| Crystal | Space group | Case | Theory | Remark | Result | experiment |
|---|---|---|---|---|---|---|
| Se3I2Br2 | C2/m, No. 12 | - | r2SCAN+rVV10 | - | magnetic moment 0.00 μ_B/atom | - |
| Rb2KNaO2 | Ibam | - | PBE | - | enthalpy of formation -0.98 eV per atom | - |
| Sr2SBr2 | P63mc, No. 186 | - | r2SCAN | - | D_calc 3.61 g/cm³; energy relative to the most stable decomposition products 36 meV/atom; E_coh per atom 4.24 eV per atom | - |
| C15 titanium diberyllide | - | - | PBEsol | - | calculated Eg 0.00 eV | band gap 0 eV (a metal, no gap) |
| TlGeAsTe | Pmn21, No. 31 | - | r2SCAN+rVV10 | - | enthalpy of formation -0.10 eV per atom | - |
| δ′-dititanium nitride | I41/amd, No. 141 | - | r2SCAN | - | D_calc 4.83 g/cm³; energy relative to the most stable decomposition products 16 meV/atom; E_coh per atom 6.16 eV per atom; DOS at EF 0.41 per eV per atom | Ti2N (P42/mnm): density 4.91 g/cm³ (X-ray density) |
| Cs5CuAs2 | R-3m, No. 166 | - | r2SCAN+rVV10 | - | mean atomic volume 37.6 Å3/atom | - |
| α-Na2Ti3Cl8 | - | - | r2SCAN+U+rVV10 | the magnetic order is undecided | maximum atomic magnetic moment μ_max 1.56 μ_B; magnetisation μ0M 0.08 T | - |
| spinel CuCr2Se4 | - | - | r2SCAN+rVV10 | - | mean atomic volume 19.7 Å3/atom | volume 19.72 Å³/atom (293 K, diffraction) |
| CaPd3Si2 | Imma, No. 74 | - | r2SCAN | - | mean atomic volume 16.7 Å3/atom | - |
| thortveitite-type manganese pyrophosphate | - | - | r2SCAN+rVV10 | - | maximum atomic magnetic moment μ_max 4.20 μ_B; magnetisation μ0M 0.00 T; magnetic energy difference ΔE = E_other − EFM (lowest-energy other order) -5 meV per magnetic atom | - |
| LiAlS2 | I-42d | - | r2SCAN | - | calculated hydrostatic band-gap deformation potential (∂Eg/∂ ln V) 2.22 eV; bandgap shift per unit pressure -45.1 meV per GPa; calculated derivative of the smallest direct bandgap with respect to ln V 2.22 eV | - |
| AgF3 (silver trifluoride) | R-3c, No. 167 | - | r2SCAN | - | mean atomic volume 15.2 Å3/atom | - |
| CuBr3 | P3121 | - | rev-vdW-DF2 | - | mean atomic volume 27.6 Å3/atom | - |
| double perovskite Sr2CoTeO6 | - | - | r2SCAN+rVV10 | - | magnetic moment 0.00 μ_B/atom | - |
| EuRhCu4 | P-6m2, No. 187 | - | r2SCAN | - | G 48 GPa; elastic modulus 128 GPa | - |
| Bi2CuMnO6 | P21/c, No. 14 | - | r2SCAN | - | D_calc 8.90 g/cm³; energy relative to the most stable decomposition products 53 meV/atom; E_coh per atom 4.24 eV per atom; DOS at EF 0.03 per eV per atom | - |
| Cr2BeB2 | Immm, No. 71 | - | r2SCAN | - | maximum atomic magnetic moment μ_max 0.75 μ_B; magnetisation μ0M 0.00 T; magnitude of the spin polarization at the Fermi level 0.0 %; magnetic energy difference ΔE = E_other − EFM (lowest-energy other order) -12 meV per magnetic atom | - |
| TiBr3 (titanium tribromide) | P-1, No. 2 | - | PBE | - | D_calc 3.64 g/cm³; energy relative to the most stable decomposition products 30 meV/atom; E_coh per atom 3.59 eV per atom; DOS at EF 0.51 per eV per atom | TiBr3 (phase not stated): cohesive energy 3.41 eV per atom (heats of formation); TiBr3 (rhombohedral, R-3): density 4.24 g/cm³ (X-ray diffraction) |
| LiMn2Cr3O8 | R3m, No. 160 | element: Mn | PBEsol+U+V (U and V by linear response) | - | fundamental gap from Hubbard-corrected PBEsol (PBEsol+U+V) 1.70 eV | - |
| PbTiF6 | Fm-3m | - | r2SCAN+U | - | D_calc 3.78 g/cm³; energy relative to the most stable decomposition products -6 meV/atom | - |
| La2ThSnSe3 | Cc, No. 9 | - | HSE06 | - | calculated minimum vertical gap between the valence and conduction bands 0.51 eV | - |
| CoI2 (cobalt(II) iodide) | C2, No. 5 | - | r2SCAN+U | - | calculated minimum vertical gap between the valence and conduction bands 2.48 eV | - |
| Rh2TiSn | I4/mmm, No. 139 | - | r2SCAN | - | mean atomic volume 15.5 Å3/atom | - |